1. LiTlZrF6 (P312), +3% biaxial strain in the (0001) plane, other dimensions held: MACE-MPA-0 (machine-learned potential) energy relative to the unstrained cell 5.753 meV/atom, mean in-plane stress, positive in tension 1.560 GPa
2. Al3NiRu2 (Cmmm, #65), with the lattice vectors of Ru2PtAl3: DFT-LDA density of states within about 0.2 eV of the Fermi level 0.288 states/eV per atom
3. Cd4SSeTe2 (Cm, #8): Stillinger-Weber (force field) shear modulus (Hill average) 25.25 GPa, Young's modulus (Hill average) 64.48 GPa, Poisson's ratio (Hill average) 0.277, longitudinal speed of sound in a polycrystal 3.803 km/s, transverse speed of sound in a polycrystal 2.112 km/s, elastic Debye temperature 225.6 K
4. AuMoZrHf (F-43m, #216): r²SCAN+rVV10 volume 18.6 Å³/atom
5. Ag5In (P-62m): r2SCAN meta-GGA elastic constant C33 155.4 GPa, elastic constant C44 20.93 GPa, Poisson's ratio (Hill average) 0.378, longitudinal speed of sound in a polycrystal 3.607 km/s, transverse speed of sound in a polycrystal 1.598 km/s, elastic Debye temperature 205.1 K
6. TiSi3C4 (Amm2, #38): r2SCAN meta-GGA lattice constant a 3.132 Å, lattice constant b 6.315 Å, lattice constant c 8.920 Å, density 3.391 g/cm³, mean distance to the nearest neighbour 1.903 Å
7. Rh2Nb (Cmcm, #63): SevenNet-0 (machine-learned potential) formation energy -0.46 eV/atom
8. CaO2 (C2/c, #15): r²SCAN+D3(BJ)-ATM formation energy -2.21 eV/atom; vs experimental value: CaO2 (CaC2 type, I4/mmm): formation enthalpy -157.5 kcal/mol (298 K)
9. Cu5Sc (F-43m, #216): DFT (PBEsol) lowest optical phonon at the zone centre (negative if imaginary) 92.20 cm⁻¹
10. YSO (Cmce, #64): r2SCAN meta-GGA lowest optical phonon at the zone centre (negative if imaginary) 122.2 cm⁻¹, mean lattice thermal conductivity at 300 K 6.460 W/(m K), mean lattice thermal conductivity at 300 K with a single isotope of each element 6.483 W/(m K)
11. TiSrO3 (R3c, #161): r2SCAN meta-GGA (remark: without LO-TO splitting) highest zone-center phonon frequency 838 cm-1; vs experimental value: TiSrO3 (cubic perovskite, Pm-3m): highest zone-centre phonon 546.1 cm⁻¹ (single crystal, 300 K, FTIR reflectivity)
12. ZnRu2Mo (Fm-3m, #225), P = 10 GPa: HSE06 hybrid DFT volume 13.4 Å³/atom